Al2 Ga1 In1 O6 (space group R3, no. 146), R3 ordering, 25% unlike pairs by PBE0@PBE -> calculated band gap 5.71 eV
Hf<sub>3</sub>ZrO<sub>8</sub> (space group No. 25), at 6 GPa by HSE06@PBE -> calculated band gap 6.35 eV
Mg3ZnS3Se (space group Pmm2), -3% biaxial strain in the (001) plane by HSE06@PBE -> calculated band gap 3.55 eV
Nb<sub>2</sub>V<sub>2</sub>CN<sub>3</sub> (space group No. 44) by r2SCAN -> calculated band gap 0.00 eV
Al3NPAs (space group P3m1) by SCAN -> calculated band gap 0.00 eV
wolframite-type magnesium tungstate (space group No. 13) by HSE06@PBE -> calculated band gap 5.18 eV [experiment: optical gap = 4.17 eV (at an unstated temperature, by ultraviolet–visible spectroscopy, on a sample made by solid-state reaction)]
HfWAl (space group No. 187) by PBE -> calculated band gap 0.00 eV
cubic perovskite barium zirconate by GW (G0W0@PBE) -> calculated band gap 4.61 eV [experiment: band gap = 4.93 eV (powder, diffuse reflectance)]
wurtzite GaN (space group P63mc), -1.5% uniaxial strain along [0001], other dimensions held by HSE06@PBE -> calculated band gap 3.31 eV [experiment: unstrained GaN (hexagonal, P63mc): band gap = 3.4 eV]
LaAlO3 (space group I4/mcm) by GW (G0W0@PBE) -> calculated band gap 4.83 eV [experiment: LaAlO3 (perovskite): band gap = 5.6 eV (d-state bandgap)]
NbVO<sub>5</sub> (space group No. 8), at 12 GPa by r2SCAN -> calculated band gap 1.85 eV
W<sub>2</sub>S<sub>3</sub>Se (space group No. 187), P-6m2 order with 20% unlike pairs by LDA -> calculated band gap 0.47 eV
CaZnCl<sub>4</sub>, freestanding sheet by PBE+D3(BJ) -> calculated band gap 4.20 eV
Sc<sub>2</sub>Zn<sub>3</sub>Sb<sub>4</sub> (space group No. 215), at 1 GPa by HSE06 -> calculated band gap 1.16 eV
Mg<sub>2</sub>CdZnO<sub>4</sub> (space group No. 6), +2% biaxial strain in the (001) plane by PBE0@PBE -> calculated band gap 3.48 eV
AlGaN<sub>2</sub> (space group No. 156), -1.5% uniaxial strain along [1-100] by GW (G0W0@PBE) -> calculated band gap 4.03 eV
MgGeO2 (space group P4/nmm) by PBE -> calculated band gap 1.00 eV
GeSi<sub>14</sub>C (space group No. 156), +1.6% uniaxial strain along [11-20], other dimensions held by PBE -> calculated band gap 0.00 eV
HfZr3O8 (space group C2/m), -1.5% uniaxial strain along [010] by PBE0@PBE -> calculated band gap 6.36 eV
ScAl<sub>3</sub>N<sub>4</sub> (space group No. 8), on the lattice of GaAl3N4 by LDA -> calculated band gap 3.97 eV
B4 magnesium oxide, at 6 GPa by PBEsol+D3 -> calculated band gap 3.48 eV [experiment: MgO (Fm-3m) at ambient pressure: band gap = 8.0 eV (probably optical gap)]
zirconium ditelluride, freestanding sheet, +6% biaxial strain in its plane by PBE -> calculated band gap 0.18 eV
SnGeSi<sub>4</sub> (space group No. 2), -1.5% uniaxial strain along [010], other dimensions held by PBEsol -> calculated band gap 0.32 eV
GaB<sub>3</sub>N<sub>2</sub>P<sub>2</sub> (space group No. 156) by HSE06@PBE -> calculated band gap 1.48 eV
HfTaSiGe (space group No. 25), at 16 GPa by LDA+SOC -> calculated band gap 0.00 eV
LiBiSe<sub>3</sub> (space group No. 167) by HSE06 -> calculated band gap 0.00 eV
WMoTe4 (space group P-6m2), at 4.5 GPa by GW (G0W0@PBE) -> calculated band gap 0.77 eV
niobium phosphide (space group No. 109) by WC -> calculated band gap 0.00 eV [experiment: band gap = 0 eV (a metal, no gap)]
IrCuAl<sub>2</sub> (space group No. 123), at 4 GPa by PBE -> calculated band gap 0.00 eV
Mo<sub>4</sub>SSe<sub>7</sub> (space group No. 156), +2% biaxial strain in the (0001) plane, other dimensions held by rev-vdW-DF2 -> calculated band gap 0.37 eV
YSc<sub>2</sub>InN<sub>4</sub> (space group No. 119) by GW (G0W0@PBE) -> calculated band gap 1.55 eV
Pt<sub>2</sub>PdTiSi<sub>4</sub> (space group No. 6), on the lattice of Pt2PdNiSi4 by WC -> calculated band gap 0.00 eV